Simulation summary

As measured, NiTi (phase not stated) at ambient pressure has a density of 6450 kg/m³, or 6.45 g/cm³. With DFT-PBEsol, we obtain for NiTi (P31m) (pressurized to 2 GPa) an a of 7.138 Å, a cell length c of 5.259 Å, a theoretical density of 6.863 g/cm3, an average nearest-neighbor distance of 2.451 Å, a shortest bond length from Ni to its first coordination sphere of 2.406 Å and a maximum first-shell bond length around nickel of 2.853 Å.
Calculations on AuCuBr6 (R-3) (-2% biaxial strain in the (0001) plane) with DFT-r2SCAN yield an a of 6.445 Å, a cell length c of 17.56 Å, a theoretical density of 5.833 g/cm3, an average nearest-neighbor distance of 2.539 Å, a shortest bond length from Au to its first coordination sphere of 2.571 Å and a maximum first-shell bond length around gold of 2.571 Å.
Calculations on Y₂Zr₂Rh₃ (R3̄m) ((0001)-plane biaxial strain: -0.5%) with DFT-r2SCAN yield an a of 4.573 Å, a cell length c of 24.69 Å, a theoretical density of 7.450 g/cm3, an average nearest-neighbor distance of 2.812 Å, a shortest bond length from Rh to its first coordination sphere of 2.754 Å and a maximum first-shell bond length around rhodium of 3.395 Å.
Measurements on Mn3B4 (Immm) find a = 2.96, b = 3.032, c = 12.86 Å (diffraction, on the paper's own axes). Measurements on unstrained Mn3B4 (Ta3B4 type, Immm) find a density of 5.9 g/cm³ (directly measured, not X-ray, direct density measurement). With DFT-PBEsol, we obtain for Mn₃B₄ (Immm) ((100)-plane biaxial strain: -2.4%) an a of 2.992 Å, a unit-cell edge length b of 2.868 Å, a cell length c of 12.33 Å, a theoretical density of 6.530 g/cm3, an average nearest-neighbor distance of 1.884 Å and a shortest bond length from B to its first coordination sphere of 1.674 Å.
Experimentally, C2ZnN2 (phase not stated) at ambient pressure has a density of 1852 kg/m³ (298 K). Calculations on C2ZnN2 (I-42d) (at 8 GPa) with HSE06+D3 yield an a of 8.560 Å, a cell length c of 7.402 Å, a theoretical density of 2.876 g/cm3, an average nearest-neighbor distance of 1.308 Å, a shortest bond length from N to its first coordination sphere of 1.153 Å and a maximum first-shell bond length around nitrogen of 1.153 Å.
With rev-vdW-DF2, we obtain for ZnCd₂Sn₃O₆ (P4mm) (pressurized to 4 GPa) an a of 3.969 Å, a cell length c of 11.68 Å, a theoretical density of 6.698 g/cm3, an average nearest-neighbor distance of 2.176 Å, a shortest bond length from Sn to its first coordination sphere of 2.216 Å and a maximum first-shell bond length around tin of 2.335 Å.
With DFT-r2SCAN, we obtain for NiPdZn₁₀ (Imm2) an a of 8.143 Å, a unit-cell edge length b of 8.517 Å, a cell length c of 4.667 Å, a theoretical density of 8.401 g/cm3 and an average nearest-neighbor distance of 2.599 Å.
With DFT-r2SCAN, we obtain for Pd₁₀CdGaAs₂ (Pmmm) ((100)-plane biaxial strain: -0.5%) an a of 4.006 Å, a unit-cell edge length b of 6.950 Å, a cell length c of 7.931 Å, a theoretical density of 10.50 g/cm3, an average nearest-neighbor distance of 2.566 Å and a shortest bond length from Cd to its first coordination sphere of 2.820 Å.
Measurements on unstrained WC (P-6m2) find a density of 15.77 g/cm³ (X-ray). Measurements on unstrained WC (α, hexagonal, P-6m2) find a = 2.906, c = 2.839 Å. With DFT-r2SCAN, we obtain for hexagonal WC (P6̄m2) (uniaxial strain ε = +1.2% along [11̄00]) an a of 2.936 Å, a cell length c of 2.833 Å, a theoretical density of 15.50 g/cm3, an average nearest-neighbor distance of 2.200 Å, a shortest bond length from W to its first coordination sphere of 2.200 Å and a maximum first-shell bond length around tungsten of 2.211 Å.
With HSE06+D3, we obtain for SiBiSe₃ (R3̄) an a of 6.789 Å, a theoretical density of 5.636 g/cm3 and an average nearest-neighbor distance of 2.418 Å.
With DFT-r2SCAN, we obtain for Ca2Pd6Ga (C2/m) (+1% uniaxial strain along [100]) an a of 9.805 Å, a unit-cell edge length b of 5.652 Å, a cell length c of 6.084 Å, a theoretical density of 8.036 g/cm3, an average nearest-neighbor distance of 2.586 Å and a shortest bond length from Pd to its first coordination sphere of 2.460 Å.
Calculations on Co₅Ni (Cmmm) (uniaxial strain ε = +0.8% along [100]) with DFT-r2SCAN yield an a of 3.539 Å, a unit-cell edge length b of 10.43 Å, a cell length c of 3.509 Å, a theoretical density of 9.065 g/cm3, an average nearest-neighbor distance of 2.468 Å and a shortest bond length from Co to its first coordination sphere of 2.467 Å.
Calculations on Mo₂W₂S₇Te (P3m1) (uniaxial strain ε = +0.8% along [112̄0]) with HSE06+D3 yield an a of 3.181 Å, a cell length c of 25.46 Å, a theoretical density of 6.751 g/cm3, an average nearest-neighbor distance of 2.413 Å, a shortest bond length from Mo to its first coordination sphere of 2.373 Å and a maximum first-shell bond length around molybdenum of 2.673 Å.
With DFT-r2SCAN, we obtain for ordered Ga₀.₃₇₅Al₀.₆₂₅N (Pm) (Pm configuration, 50% heteroatomic pairs) an a of 5.068 Å, a unit-cell edge length b of 6.269 Å, a cell length c of 5.429 Å, a theoretical density of 4.391 g/cm3, an average nearest-neighbor distance of 1.897 Å and an angle between the a and c axes of the conventional cell of 90.00 degrees.
As measured, C3H10Cl2N2O4 (P-1) has a = 5.983, b = 7.502, c = 9.335 Å (single crystal, 100 K, single-crystal X-ray diffraction, on the paper's own axes). Calculations on C₃H₁₀Cl₂N₂O₄ (P1̄) with rVV10 yield an a of 5.936 Å, a unit-cell edge length b of 7.437 Å, a cell length c of 9.335 Å, a theoretical density of 1.724 g/cm3 and an average nearest-neighbor distance of 1.225 Å.
Calculations on WMo₂S₂Te₄ (P3m1) (uniaxial strain ε = +2% along [112̄0]) with r2SCAN+D3(BJ) yield an a of 3.398 Å, a cell length c of 20.97 Å, a theoretical density of 7.435 g/cm3, an average nearest-neighbor distance of 2.612 Å, a shortest bond length from W to its first coordination sphere of 2.455 Å and a maximum first-shell bond length around tungsten of 2.479 Å.
With rVV10, we obtain for C₁₁H₁₇NO₃ (P1) an a of 5.735 Å, a unit-cell edge length b of 6.416 Å, a cell length c of 8.333 Å, a theoretical density of 1.322 g/cm3, an average nearest-neighbor distance of 1.164 Å and a shortest bond length from H to its first coordination sphere of 1.080 Å.
With DFT-HSE06, we obtain for BeCu₂GeS₄ (I4̄) ((001)-plane biaxial strain: -0.5%) an a of 5.220 Å, a cell length c of 10.11 Å, a theoretical density of 4.061 g/cm3, an average nearest-neighbor distance of 2.175 Å, a shortest bond length from Be to its first coordination sphere of 2.109 Å and a maximum first-shell bond length around beryllium of 2.109 Å.
With DFT-PBEsol, we obtain for TiIrCo₄ (F4̄3m) an a of 6.552 Å, a theoretical density of 11.24 g/cm3, an average nearest-neighbor distance of 2.447 Å, a shortest bond length from Ti to its first coordination sphere of 2.717 Å and a maximum first-shell bond length around titanium of 2.837 Å.
With DFT-r2SCAN, we obtain for Hf5TiRh8In2 (P2/m) an a of 7.950 Å, a unit-cell edge length b of 4.509 Å, a cell length c of 8.053 Å, a theoretical density of 12.29 g/cm3, an average nearest-neighbor distance of 2.678 Å and an angle between the a and c axes of the conventional cell of 111.1 degrees.
With DFT-r2SCAN, we obtain for Bi₂RuFeO₆ (P4/mmm) (pressurized to 10 GPa) an a of 5.492 Å, a cell length c of 3.845 Å, a theoretical density of 9.606 g/cm3, an average nearest-neighbor distance of 2.091 Å, a shortest bond length from Bi to its first coordination sphere of 2.732 Å and a maximum first-shell bond length around bismuth of 2.746 Å.
Measurements on TiPd2 (MoSi2 type, I4/mmm) at ambient pressure find a = 3.24, c = 8.48 Å. Calculations on TiPd2 (I4/mmm) (at 20 GPa) with DFT-r2SCAN yield an a of 3.152 Å, a cell length c of 8.433 Å, a theoretical density of 10.34 g/cm3, an average nearest-neighbor distance of 2.599 Å, a shortest bond length from Ti to its first coordination sphere of 2.599 Å and a maximum first-shell bond length around titanium of 3.152 Å.
In the lab, unstrained ZnTiO3 (R-3) shows a density of 5.12 g/cm³ (298 K). In the lab, unstrained ZnTiO3 (ilmenite, R-3) shows a = 5.079, c = 13.927 Å. With DFT-HSE06, we obtain for ilmenite-type ZnTiO3 (R-3) (+1% uniaxial strain along [0001]) an a of 5.063 Å, a cell length c of 14.07 Å, a theoretical density of 5.143 g/cm3, an average nearest-neighbor distance of 1.901 Å, a shortest bond length from O to its first coordination sphere of 1.867 Å and a maximum first-shell bond length around oxygen of 2.253 Å.
With DFT-r2SCAN, we obtain for YScN₂ (C2) an a of 5.779 Å, a unit-cell edge length b of 10.00 Å, a cell length c of 5.775 Å, a theoretical density of 5.131 g/cm3, an average nearest-neighbor distance of 2.294 Å and an angle between the a and c axes of the conventional cell of 109.6 degrees.
Calculations on La₃Au₃AsP₂H₃ (R3) with DFT-r2SCAN yield an a of 7.422 Å, a cell length c of 13.68 Å, a theoretical density of 8.760 g/cm3 and an average nearest-neighbor distance of 2.157 Å.
Experimentally, SbCl5 (hexagonal, P63/mmc) at ambient pressure has a = 7.49, c = 8.01 Å. With HSE06+D3, we obtain for SbCl₅ (P6₃/mmc) (pressurized to 1 GPa) an a of 7.279 Å, a cell length c of 7.795 Å, a theoretical density of 2.776 g/cm3, an average nearest-neighbor distance of 2.306 Å, a shortest bond length from Sb to its first coordination sphere of 2.290 Å and a maximum first-shell bond length around antimony of 2.339 Å.
With DFT-HSE06, we obtain for KHBr₂ (R3̄m) an a of 5.188 Å, a cell length c of 19.26 Å, a theoretical density of 2.218 g/cm3 and an average nearest-neighbor distance of 2.110 Å.
With DFT-r2SCAN, we obtain for BaTl₂O₄ (Cmcm) (uniaxial strain ε = +0.5% along [001]) an a of 3.532 Å, a unit-cell edge length b of 11.38 Å, a cell length c of 11.00 Å, a theoretical density of 9.163 g/cm3, an average nearest-neighbor distance of 2.278 Å and a shortest bond length from Ba to its first coordination sphere of 2.635 Å.
With DFT-r2SCAN, we obtain for Ti8SiC3 (R-3m) an a of 6.186 Å, a cell length c of 16.13 Å, a theoretical density of 4.167 g/cm3, an average nearest-neighbor distance of 2.138 Å, a shortest bond length from C to its first coordination sphere of 2.107 Å and a maximum first-shell bond length around carbon of 2.157 Å.
With DFT-PBEsol, we obtain for Au₅Zn₄Ge (P4/mmm) (pressurized to 16 GPa) an a of 3.048 Å, a cell length c of 15.49 Å, a theoretical density of 15.21 g/cm3, an average nearest-neighbor distance of 2.641 Å, a shortest bond length from Au to its first coordination sphere of 2.623 Å and a maximum first-shell bond length around gold of 3.048 Å.
With DFT-r2SCAN, we obtain for Ti₆C₃S₂ (C2/m) an a of 5.485 Å, a unit-cell edge length b of 9.495 Å, a cell length c of 5.869 Å, a theoretical density of 4.431 g/cm3, an average nearest-neighbor distance of 2.164 Å and an angle between the a and c axes of the conventional cell of 108.3 degrees.
Calculations on CuAg₃Si₂Se₆ (P1) (pressurized to 4 GPa) with DFT-PBEsol yield an a of 6.678 Å, a unit-cell edge length b of 7.019 Å, a cell length c of 6.854 Å, a theoretical density of 6.079 g/cm3, an average nearest-neighbor distance of 2.336 Å and a shortest bond length from Si to its first coordination sphere of 2.219 Å.